DFT results

WC run on TiCs2F6 (No. 164), biaxially strained by -1.5% in the (0001) plane finished: cell volume per atom = 18 Å^3/atom; vs lab value: unstrained TiCs2F6 (P-3m1): volume 18.59 Å³/atom (295 K, diffraction)
GW (G0W0 from PBEsol) run on 2H-GaCuO2 (No. 194) finished: computed direct band gap = 2.966 eV; vs lab value: GaCuO2 (Pna21): optical gap 1.47 eV (at an unstated temperature, by diffuse reflectance, on a powder)
PBE+U run on Sr2MnGaF9 (P21) finished: formation energy from the elements = -3.5 eV/atom
HSE06@PBE run on Hf2PbBaO6 (No. 123), +1.8% shear deformation between [100] and [001] finished: computed direct band gap = 4.938 eV